First-principles data

Task: estimate the PBE result for BaIn4Si3 (P4/mmm).
Answer: volume 26.4 Å³ per atom

Q: What does PET-OMat-S (machine-learned potential) give for Ruddlesden–Popper Li2SrNb2O7 (Cmcm)?
A: The volume is 12.2 Å³ per atom.
In experiments on it, the volume is 11.74 Å³/atom (diffraction).

Task: estimate the MACE-MPA-0+D3(BJ) (machine-learned potential) result for ordered In0.5GaAl0.5O3 (R3).
Answer: volume 10.2 Å³ per atom

Task: estimate the SevenNet-l3i5 (machine-learned potential) result for TaIr3O8 (Cmmm) (-1.5% uniaxial strain along [001]).
Answer: volume 11.3 Å³ per atom

Q: What does SevenNet-l3i5 (machine-learned potential) give for K4BeP2 (R-3m)?
A: The volume is 32.2 Å³ per atom.
Experimentally, K4BeP2 (R-3m) has a volume of 32.36 Å³/atom (diffraction).

Task: estimate the MACE-MPA-0 (machine-learned potential) result for YFeO3 (P6_3/mmc) (under biaxial strain of +3% in the (0001) plane) (remark: not the ground state).
Answer: volume 13.5 Å³ per atom
In experiments on unstrained YFeO3 (Pnma), the volume is 11.19 Å³/atom (diffraction).

Task: estimate the PBEsol result for half-Heusler TiCoSb (F-43m) (at 6 GPa).
Answer: volume 15.8 Å³ per atom

Q: What does PBE+D3(BJ)+U give for ZnSn3O4 (P4mm) (at 1.5 GPa)?
A: The volume is 16.3 Å³ per atom.

Task: estimate the CHGNet 0.3.0 (machine-learned potential) result for TiBiFe2O6 (R3) (under biaxial strain of +1% in the (0001) plane).
Answer: volume 12.2 Å³ per atom

Task: estimate the PBE result for LaYGa2O6 (P4/mmm) (at 12 GPa).
Answer: volume 11.0 Å³ per atom

Task: estimate the MACE-MPA-0 (machine-learned potential) result for Fe2CoPd (P4/mmm).
Answer: volume 12.9 Å³ per atom

Q: What does PET-OMat-S (machine-learned potential) give for Ga4Al2P3As3 (Cm) (+3% [010] uniaxial strain)?
A: The volume is 22.6 Å³ per atom.

Task: estimate the PBEsol result for ordered Ta0.5Nb0.5Ga3 (P4/mmm).
Answer: volume 15.5 Å³ per atom

Task: estimate the WC result for YF3 (Fm-3m).
Answer: volume 10.5 Å³ per atom
As measured, YF3 (Pnma) has a volume of 11.95 Å³/atom (diffraction).

Q: What does PET-OMat-S (machine-learned potential) give for CuIn4 (I4/mmm) (remark: doubtful: it relaxed to a cell whose proportions differ from the given one's by over 8%)?
A: The volume is 23.5 Å³ per atom.

Task: estimate the rev-vdW-DF2 result for Hf3S4Se2 (P-3m1) (+1% biaxial strain in the (0001) plane).
Answer: volume 23.3 Å³ per atom